Simulation summary

[GW (G₀W₀@r2SCAN)] orthorhombic ordered Cd0.6Hg0.4Te (space group Imm2): calculated band gap = 0.79 eV
[HSE] hexagonal MnAl6Pb2 (space group P-62m): calculated band gap = 0.00 eV
[PET-OMat-S (machine-learned potential)] tetragonal NiAg8 (space group I4/mmm): volume = 17.0 Å³ per atom
[r²SCAN] tetragonal Mn2RuGa3 (space group P4/mmm): density of states within about 0.4 eV of the Fermi level = 0.542 states/eV per atom, largest spin moment on one atom = 3.543 μB
[r²SCAN] tetragonal ScPb2NbO6 (space group P4/mmm): density = 7.982 g/cm³, mean distance to the nearest neighbour = 2.145 Å, lattice constant a = 4.062 Å, lattice constant c = 8.171 Å, mean distance from the Nb site to its 6 nearest neighbours = 2.005 Å
[rev-vdW-DF2] trigonal SiP2O6F2 (space group P-3) (remark: doubtful): hole mass (harmonic mean over directions) = 2.824 m_e
[GGA-PBEsol] monoclinic chromium ditelluride (space group C2/m), collinear up-up-down state: net magnetic moment = 0.27 μB per atom [experiment: CrTe2 (P-3m1): saturation moment per atom 0.7 μB (magnetisation)]
[r²SCAN] hexagonal MgHf2B6 (space group P6/mmm): density of states within about 0.2 eV of the Fermi level = 0.154 states/eV per atom, shear modulus (Hill average) = 215.1 GPa, Young's modulus (Hill average) = 489.3 GPa, elastic constant C11 = 561.5 GPa, elastic constant C12 = 77.16 GPa, elastic constant C13 = 78.04 GPa
[r²SCAN] tetragonal SnZrO3 (space group P4mm), uniaxial [110] strain of +0.5%: volume = 14.5 Å³ per atom
[r²SCAN] tetragonal TaNi6Sb (space group P4/mmm) (remark: without LO-TO splitting): highest zone-center phonon frequency = 254 cm⁻¹
[evGW@r2SCAN] rhombohedral Sn2BiNbO6 (space group R3), uniaxial [11-20] strain of +1.5%: calculated band gap = 3.54 eV
[r²SCAN] Pb2Sn2SeS3 (space group Cmmm), +0.5% uniaxial strain along [001]: energy relative to the unstrained cell = 0.124 meV/atom, uniaxial stress, positive in tension = 0.306 GPa